Simulation summary

| compound | space group | case | theory | remark | result | lab value |
|---|---|---|---|---|---|---|
| Cu₃Pd₂ | P4/m | - | r²SCAN | - | plasma energy in r2SCAN 5.74 eV; resistivity at 300 K of a square wire 8 nm wide in r2SCAN 22.8 μΩ cm; phonon-limited resistivity at 77 K by Ziman's formula in r2SCAN 0.45 μΩ cm; Drude lifetime of the electrons at 300 K in r2SCAN 57.3 fs; rise of the phonon-limited resistivity with temperature at 300 K in r2SCAN 0.357 % per K; ratio of the highest to the lowest resistivity by direction in r2SCAN 1.04 | - |
| Dy6MgSc2HfS14 | Pm | - | r2SCAN+rVV10 | - | root-mean-square Fermi velocity 5.94 10⁵ m/s; lowest plasma frequency of any direction 0.38 eV; resistivity times mean free path 84.4 10⁻¹⁶ Ω m²; resistivity times mean free path, along the best axis 29.6 10⁻¹⁶ Ω m²; highest plasma frequency 3.16 eV; ratio of the highest to the middle plasma frequency 5.2 | - |
| Ta₃Sb | Pm3̄n | - | GGA-PBEsol | - | volume 18.0 Å³/atom | volume 18.24 Å³/atom (diffraction) |
| InFe₂CuSe₄ | I4̄2m | (213) face | r²SCAN | may be polar | surface energy 0.46 J/m2 | - |
| Mg3BeS4 | R3m | - | DD-r2SCANH | - | theoretical band gap 3.73 eV | - |
| Hf₂Te₃ | R3̄ | - | r2SCAN+rVV10 | - | bulk modulus 62 GPa | - |
| AlHf4N5 | P3m1 | - | r2SCAN, for the best-conducting or the mean polarisation | - | energy of the lowest plasmon for the best-conducting or the mean polarisation 3.12 eV | - |
| SnCs₂GeTe₄ | P2₁/c | - | HSE | - | theoretical least direct gap 1.63 eV | - |
| KFeSe₂O₆ | R3̄ | - | r2SCAN+U | - | net magnetic moment 0.00 μB/atom | - |
| chalcopyrite InAgTe₂ | - | - | r2SCAN+rVV10 with the gap of HSE06, with independent particles | - | film's extinction coefficient k at 248 nm 2.06; film's refractive index n at 248 nm 2.75 | - |
| Si3As4O12 | P1 | - | r2SCAN+rVV10 | - | density 3.52 g/cm³; energy above competing phases 36 meV/atom | - |
| columbite-type V₂MgO₆ | - | temperature: 300 | Boltzmann equation in the hybrid HSE06 | - | mean lattice thermal conductivity in HSE06 at 300 K 3.75 W/(m K); lattice thermal conductivity in its worst direction at 300 K by the Boltzmann equation in HSE06 2.84 W/(m K); ratio of the best direction's lattice thermal conductivity to the worst's at 300 K by the Boltzmann equation in HSE06 1.85; mean width of the phonons, as a share of their frequency, in HSE06 at 300 K 2.7 %; share of the lattice thermal conductivity that is tunnelling between modes at 300 K by the Boltzmann equation in HSE06 22.19 % | - |
| CaLaNb2O3N3 | Pm | (021) surface | r²SCAN | - | surface energy 1.45 J/m2 | - |
| AuSbTe | P2₁2₁2₁ | - | perturbation theory (r2SCAN) | - | electronic permittivity, as AMSET was given it 23.3 | - |
| Sn₂GaLiN₄ | I4̄2m | (102) face | r²SCAN | - | surface energy 1.81 J/m2 | - |
| Mo₃TiN₄ | P6₃mc | - | r²SCAN | - | density 8.18 g/cm³; cohesive energy 5.90 eV/atom; states at Fermi level 0.60 per eV per atom | - |